* LaF3 (P63/mmc), +2% uniaxial strain along [0001]: DFT (PBEsol) average volume per atom 13.6 Å³ per atom; vs measured: unstrained LaF3 (P63/mmc): volume 13.70 Å³/atom (diffraction)
* tetragonal Ta3Pb (No. 121): DFT (r2SCAN) theoretical density 15.54 g/cc, average nearest-neighbor distance 2.784 Å, unit cell dimension a 10.61 Å, c-axis length 5.697 Å, average nearest-neighbor distance at the 9-coordinate Pb site 2.934 Å
* tetragonal WRh2Al (No. 123), -2% biaxial strain in the (100) plane: DFT (r2SCAN) calculated band gap 0.00 eV
* VSn4 (I-42m): DFT-LDA D(E) averaged from about 0.4 eV below to about 0.4 eV above EF 0.733 states/eV per atom